Q: What does PET-OMat-S+D3(BJ) (machine-learned potential) give for IrS₄Ta (Pmn2₁)?
A: The formation energy is -0.9 eV per atom.

Task: estimate the GGA-PBEsol result for the (100) facet of aluminum orthophosphate (I4̄) (5.1 Å thick layer).
Answer: ionization potential 8.4 eV

Task: estimate the CHGNet 0.3.0 (machine-learned potential) result for SiGeC2 (P-4m2).
Answer: volume 11 Å³ per atom

Task: estimate the HSE result for the (110) surface of anatase TiO2 (I41/amd) (9.3 Å film).
Answer: theoretical smallest direct gap 3.822 eV
As measured, bulk TiO2 (anatase, I41/amd) has a smallest direct gap of 3.5 eV.

Task: estimate the rev-vdW-DF2 result for a sheet of AlSe (C2/m) (1 layer).
Answer: electron affinity 3.7 eV

Q: What does GGA-PBEsol give for a neutral C vacancy (next to 2 Hf and 4 Ta) in HfTaC2 (P4/mmm) (32-atom cell, from the pure elements)?
A: The formation energy is 0.8 eV.

Q: What does r²SCAN give for neutral P_{As} in AlAs₂Ga₂P (Imm2) (calculated in a cell of 30 atoms)?
A: The theoretical widest gap near the Fermi level is 1.750 eV and the theoretical gap between filled and empty levels is 1.750 eV.

Q: What does GGA-PBEsol give for BInSc₃ (R3̄m) (remark: doubtful)?
A: The density of states within about 0.4 eV of the Fermi level is 0.826 states/eV per atom.

Q: What does MACE-MPA-0 (machine-learned potential) give for Nb₂O₈TaTi (Pmmm)?
A: The elastic Debye temperature is 499.6 K.

Q: What does GGA-PBEsol give for the (010) facet of lithium metahafnate (C2/c) (8.9 Å thick layer)?
A: The theoretical smallest direct gap is 3.273 eV.

Q: What does HSE06@PBE give for the (0001) facet of layered hexagonal aluminium nitride (18.8 Å thick layer)?
A: The theoretical band gap is 4.3 eV.
Measurements on bulk AlN (phase not stated) find a band gap of 6.2 eV (extrapolated to 0 K, Varshni fit).

Task: estimate the GGA-PBE result for neutral Hf_{Ti} (site 1 of 2) in HfSi₈Ti₃ (C222) (calculated in a cell of 24 atoms).
Answer: density of states within about 0.4 eV of the Fermi level 0.326 states/eV per atom

Task: estimate the GGA-PBE result for In4SbAsP2 (P-42m).
Answer: volume 30 Å³ per atom

Task: estimate the r²SCAN result for a neutral Ti vacancy (site 1 of 2) in BaSr2Ti3O9 (P-3m1) (30-atom cell, from the pure elements).
Answer: formation energy 15.9 eV

Task: estimate the GGA-PBEsol result for the (100) surface of Cu2NI (C2) (4.7 Å film).
Answer: mean distance to the nearest neighbour 1.925 Å, distance between the film's outermost nuclei 4.736 Å and shortest distance between two atoms 1.761 Å

Task: estimate the GGA-PBE result for the (110) facet of gold (Im3̄m) (4.7 Å thick layer).
Answer: mean distance to the nearest neighbour 2.861 Å, distance between the film's outermost nuclei 2.396 Å and shortest distance between two atoms 2.861 Å

Task: estimate the GGA-PBEsol result for Si₄TaTi (Amm2).
Answer: formation energy -0.5 eV per atom

Q: What does GGA-PBE give for In substituting for Mg (next to 3 Ge and 9 Mg) in Mg5Ge (R32) (1 in 20)?
A: The lattice constant a is 5.453 Å, the lattice constant c is 15.13 Å, the mean distance from the doped site to its 12 nearest neighbours is 3.170 Å and the change in volume per atom is 0.878 %.

Task: estimate the r²SCAN result for the (0001) surface of TaSi (P63/mmc) (9.8 Å film) (remark: doubtful).
Answer: density of states within about 0.2 eV of the Fermi level 0.394 states/eV per atom

Task: estimate the r2SCAN+rVV10 result for HfOTe (P3m1) (remark: doubtful: the average over energy may be far from the value at the Fermi level itself, and can even change the other way).
Answer: density of states within about 0.4 eV of the Fermi level 0.328 states/eV per atom

Q: What does r²SCAN give for FeB-type titanium monosilicide?
A: The density of states within about 0.2 eV of the Fermi level is 0.274 states/eV per atom.

Task: estimate the GGA-PBE result for neutral V_{N} (next to 3 Si) in GeN₈Si₅ (I4̄) (28-atom supercell, referenced to the pure elements).
Answer: formation energy 5.0 eV

Q: What does GGA-PBEsol give for Pb substituting for Sc in BaSrScTaO6 (F-43m) (1 in 4)?
A: The lattice constant a is 8.230 Å, the mean distance from the doped site to its 6 nearest neighbours is 2.191 Å and the change in volume per atom is 3.232 %.

Q: What does DFT-LDA give for CoOPdSe (R3m)?
A: The density of states within about 0.2 eV of the Fermi level is 0.750 states/eV per atom and the mean Fermi velocity is 1.846 10⁵ m/s.

Task: estimate the GGA-PBEsol result for the (100) surface of Fe2SeTe (Pmmn) (5.8 Å film).
Answer: net magnetic moment 0.8 μB per atom

Task: estimate the PBE+D4 result for neutral V_{Al} in aluminium arsenide (I4̄m2) (biaxially strained by -1% in the (001) plane, cell of 32 atoms) (remark: doubtful).
Answer: net spin moment of the cell 0.484 μB and largest spin moment on one atom 0.040 μB

Q: What does GGA-PBEsol give for Ga_{Cr} in a sheet of CrGeTe₃ (on 1 of 6 sublattice sites)?
A: The lattice constant a is 6.816 Å, the height between the outermost atoms is 3.489 Å, the mean distance from the doped site to its 6 nearest neighbours is 2.828 Å and the change in area per atom is 0.497 %.

Task: estimate the GGA-PBE result for AlCr₄CuS₈ (I4̄m2).
Answer: largest spin moment on one atom 2.669 μB
Experimentally, AlCr4CuS8 (orthorhombic distorted breathing pyrochlore, Imm2) has an ordered moment of 2.2 μB (for Cr, 2 K, powder neutron diffraction).

Q: What does GGA-PBEsol give for HfMoNi₂Si₈ (P2/m)?
A: The volume is 15 Å³ per atom.

Task: estimate the MACE-MPA-0 (machine-learned potential) result for the (110) facet of AgMg₂Pt (P4/mmm) (6.6 Å thick layer).
Answer: surface energy 1.0 J/m²

Q: What does GGA-PBEsol give for GeNi₂Pt₂Si (P3m1)?
A: The formation energy is -0.5 eV per atom.

Task: estimate the GGA-PBEsol result for Al₂AsP (Pm).
Answer: volume 22 Å³ per atom